First-principles data

CdIn (P-6m2) was studied in DFT-LDA, where its cell volume per atom equals 23.0 Å3/atom.

Within PET-OMat-S (machine-learned potential), indium gallium aluminum nitride (In3GaAl2N6) (P3m1) is found to have a cell volume per atom of 13.5 Å3/atom.

Within DFT (PBEsol), TiSiO4 (C2) (at a pressure of 4 GPa) is found to have a cell volume per atom of 14.7 Å3/atom.

ruthenium molybdenum silicide (RuMo2Si6) (P-3m1) was studied in DFT (r2SCAN), where its cell volume per atom equals 15.3 Å3/atom.

Within PET-OMat-S (machine-learned potential), moissanite-6H (SiC) (starting from P63mc structure 1) is found to have a cell volume per atom of 10.5 Å3/atom. When it is measured, the volume is 10.36 Å³/atom (6-layer polytype, diffraction).

Within MACE-MPA-0 (machine-learned potential), barium ruthenium vanadium oxide (Ba2RuVO6) (P4/mmm) (+1% axial strain in the [110] direction) is found to have a cell volume per atom of 13.2 Å3/atom.

hafnium platinum sulfide (HfPtS4) (P2/m) was studied in PBE+D3(BJ), where its cell volume per atom equals 19.7 Å3/atom.

intermetallic AlSn (P-6m2) (-1.5% axial strain in the [0001] direction) was studied in DFT (PBE), where its cell volume per atom equals 25.2 Å3/atom.

Zr5AgSb3 (P63/mcm) was studied in DFT (PBE), where its cell volume per atom equals 21.6 Å3/atom.

Within PET-OMAD-S (machine-learned potential), cubic antiperovskite Na3OBr is found to have a cell volume per atom of 18.9 Å3/atom.

Within PET-MAD-S 1.6 (machine-learned potential), In2O (Pn-3m) is found to have a cell volume per atom of 20.6 Å3/atom.

Within r2SCAN+D3(BJ), MoN (P63/mmc) is found to have a cell volume per atom of 9.9 Å3/atom. As measured, MoN (P63mc) has a volume of 10.01 Å³/atom (diffraction).